Calculated properties

Q: What does PET-OMAD-S (machine-learned potential) give for Al4As3P (P-43m)?
A: The bulk modulus B is 71 GPa.

Q: What does WC give for AlB₂P₂As (I4̄m2)?
A: The bulk modulus B is 124 GPa.

Q: What does vdW-DF2 give for Pd (Fm-3m)?
A: The bulk modulus B is 107 GPa.
Experiment gives it a bulk modulus of 181 GPa (fcc).

Task: estimate the SevenNet-0 (machine-learned potential) result for TaMoN2 (Imm2).
Answer: bulk modulus B 319 GPa

Task: estimate the MACE-MPA-0 (machine-learned potential) result for Ti₂HfCN₂ (I4/mmm).
Answer: bulk modulus B 270 GPa

Task: estimate the DFT-PBE result for ScAs (Fm3̄m) (same cell size and shape as ScS).
Answer: bulk modulus B 150 GPa

Q: What does DFT-PBEsol give for niningerite (MgS) ([110]–[001] shear strain: +3%)?
A: The bulk modulus B is 78 GPa.
When MgS (Fm-3m) is measured, the bulk modulus is 78.9 GPa (powder, high-pressure equation of state).

Task: estimate the DFT-PBEsol result for YScAlN3 (P3m1).
Answer: bulk modulus B 203 GPa

Q: What does DFT-PBE give for Nb?
A: The bulk modulus B is 173 GPa.
Experiment gives it a bulk modulus of 170.7 GPa (bcc, 298 K).

Q: What does PET-OMAD-S (machine-learned potential) give for ordered Rb₀.₅K₀.₅H (P4/mmm)?
A: The bulk modulus B is 14 GPa.

Q: What does MACE-MPA-0 (machine-learned potential) give for WMoGe2Si2 (P4mm)?
A: The bulk modulus B is 203 GPa.

Task: estimate the DFT-PBEsol result for LiF (Fm-3m) (at 10 GPa).
Answer: bulk modulus B 115 GPa
As measured, LiF (Fm-3m) at ambient pressure has a bulk modulus of 67.1 GPa.

Task: estimate the DFT-PBEsol result for PtCuAl3 (P3m1).
Answer: bulk modulus B 135 GPa

Task: estimate the PET-OMAD-S (machine-learned potential) result for ZrPtSi (Pnma).
Answer: bulk modulus B 178 GPa

Task: estimate the DFT-PBEsol result for fluorite CdF2 (Fm-3m).
Answer: bulk modulus B 108 GPa
In experiments on CdF2 (Fm-3m), the bulk modulus is 100.56 GPa (fluorite, 295 K, isothermal, ultrasonic pulse).

Task: estimate the PET-OMat-S (machine-learned potential) result for ordered Hf₀.₅Ti₀.₅N (R3m).
Answer: bulk modulus B 189 GPa